| formula | space group | functional | remark | formation energy [eV per atom] | measured |
|---|---|---|---|---|---|
| Pb<sub>2</sub>HfSnO<sub>6</sub> | P4/mmm, tetragonal | GGA-PBE | - | -1.91 | - |
| HfSn<sub>3</sub>S<sub>8</sub> | R-3m, rhombohedral | PW91 | doubtful: it includes the strain energy of another functional's geometry | -0.65 | - |
| SnGeSiN<sub>4</sub> | Pm, monoclinic | PET-OMAD-S (machine-learned potential) | - | -0.36 | - |
| TaWMo<sub>2</sub>C<sub>4</sub> | P-6m2, hexagonal | SevenNet-l3i5 (machine-learned potential) | - | 0.01 | - |
| MgAg | R-3m, rhombohedral | GGA-PBE | - | -0.13 | MgAg (Pm-3m): formation enthalpy = -36.9 kJ/mol, or -0.1912 eV/atom (273 K, tin solution calorimetry) |
| In2Ga2Se3Te | R3m | optB88-vdW | doubtful: it includes the strain energy of another functional's geometry | -0.47 | - |
| Mo<sub>6</sub>SnAs | Pm-3, cubic | GGA-PBE | - | 0.04 | - |
| TaTiSiGe | Pmm2, orthorhombic | GGA-PBEsol | - | -0.41 | - |